Formula; Symmetry; System; Theory; Remark; Result; expt.
WY6O12; R-3; -; DD-RSH-CAM; -; "photon energy at which the absorption coefficient reaches 10 μm⁻¹ 5.950 eV; 589 nm reflectivity 10.47 %; index of refraction n for 589 nm light 1.956; absorption index k at 589 nm 0.000; index of refraction n for 193 nm light 2.616; absorption index k at 193 nm 0.752"; -
C6H4BrNO; P21/c; at 2 GPa; r2SCAN+D3(BJ); -; V/N 10.5 Å³ per atom; C6H4BrNO (P21/c) at ambient pressure: volume = 12.52 Å³/atom (290 K, diffraction)
Tl6Co5Mn; Cmmm; +1% equibiaxial strain in (001); HSE06; -; "DOS within ~0.4 eV of EF 0.362 states/eV per atom; spin polarisation near the Fermi level -12.33 %; largest local spin magnetic moment μ_spin 4.634 μ_B; strain energy Es 2.462 meV per atom; mean biaxial stress (tension positive) 0.651 GPa"; -
Ni2PtSi4; R-3m; -; GFN1-xTB (tight binding); -; lowest optical-branch frequency at the BZ center (negative for an imaginary mode) 42.84 1/cm; -
In3B3N4As2; Amm2; -; rev-vdW-DF2; -; formation energy 0.04 eV/atom; -
ScGeSbSe4; R3m; -0.8% biaxial strain in the (0001) plane; r2SCAN+rVV10; -; "strain energy Es 0.995 meV per atom; mean biaxial stress (tension positive) -0.796 GPa"; -
In3AlN3Sb; Pm; -; HSE06; doubtful: it includes the strain energy of another functional's geometry; formation energy -0.06 eV/atom; -
Ni2VGe; I4/mmm; -; PET-OMat-S (machine-learned potential); without LO-TO splitting; maximum zone-center phonon frequency (no LO-TO splitting) 282 1/cm; -
HgMgGe2P4; I-4; -; MS-PBEl; -; formation energy -0.17 eV/atom; -
Sc3Pd2Ga4; P-6; -; PBEsol; -; "DOS within ~0.2 eV of EF 0.358 states/eV per atom; polycrystalline shear modulus in the Voigt-Reuss-Hill approximation 57.27 GPa; isotropic Young's modulus in the Voigt–Reuss–Hill (VRH) scheme 146.4 GPa; elastic constant C11 195.7 GPa; elastic constant C12 67.29 GPa; elastic constant C13 90.37 GPa"; -
Au2Cu2Mg6Ba; Amm2; -; PBEsol; -; computed band gap 0.00 eV; -
Zn2BePbS4; P3m1; -; HLE17; -; computed band gap 1.00 eV; -
Ni2Ir7; P-31m; -; PBEsol+DMFT; -; "maximum long-time d-shell magnetic moment in the paramagnetic phase 0.147 μ_B; largest instantaneous d-shell moment m_inst 1.071 μ_B; quasiparticle mass renormalization 1.158"; -
ZnHg2MgTe4; I-4; -; vdW-DF-C09; -; bulk modulus 49 GPa; -
WNiSb2; P63/mmc; -; PBEsol; -; "elastic constant C33 235.7 GPa; elastic constant C44 118.4 GPa; ν_VRH 0.303; polycrystalline longitudinal elastic wave velocity vl 4.609 km/s; polycrystalline shear wave velocity 2.451 km/s; θD^el 308.9 K"; -
C9H7N3; P-1; -; rVV10; -; V/N 10.2 Å³ per atom; volume = 10.68 Å³/atom (100 K, diffraction)
C16H10ZnN4O2; P-1; +2.4% uniaxial strain along [100], other dimensions held; r2SCAN+D3(BJ); doubtful; electron effective mass 5.74 m_e; -
YHgSTe; R-3m; -; r2SCAN+rVV10; -; DOS within ~0.2 eV of EF 0.632 states/eV per atom; -
Al3Ag3Co; R3m; -; EAM (force field); without LO-TO splitting; maximum zone-center phonon frequency (no LO-TO splitting) 278 1/cm; -
MoSc2S; R-3m; -; PBEsol; -; formation energy -0.67 eV/atom; -
Os2Sc; Fd-3m; -; LDA; -; ν_VRH 0.407; -
Ni6PdFe2; C2/m; -; HISS; -; computed band gap 0.00 eV; -
In5C3N; P63mc; -; r²SCAN; -; V/N 16.8 Å³ per atom; -
AgAuZnSiS4; I-4; -; r²SCAN; -; V/N 20.5 Å³ per atom; -
AlSiTe3; C2/m; -; r²SCAN; -; electron effective mass 0.45 m_e; -
Pt2YSb; P63/mmc; -; PET-OMat-S (machine-learned potential); -; lowest optical-branch frequency at the BZ center (negative for an imaginary mode) 54.83 1/cm; -
ScVCr2O6; R3; -; r²SCAN; not the ground state; V/N 10.3 Å³ per atom; -
LiNa4I5; R-3m; -; PBEsol; -; electron effective mass 0.26 m_e; -
SrAu2Sn2; P4/nmm; -; r²SCAN; -; "ρ_calc 9.498 g/cm3; mean nearest-neighbour (NN) spacing 2.898 Å; a-axis lattice constant 4.687 Å; cell length c 11.44 Å; average first-shell bond length around the Sn site 2.782 Å"; -
AlInPSb; P-4m2; -; r²SCAN; -; "elastic constant C13 46.20 GPa; elastic constant C33 91.71 GPa; elastic constant C44 41.15 GPa; ν_VRH 0.273; Vickers hardness HV from an empirical formula 4.980 GPa; polycrystalline longitudinal elastic wave velocity vl 4.857 km/s"; -
SnHgCu2Te4; Aem2; -; SevenNet-l3i5 (machine-learned potential); -; V/N 31.1 Å³ per atom; -
Ga4AlP2As3; Imm2; -; HSE12s; doubtful; absorption index k at 589 nm 0.009; -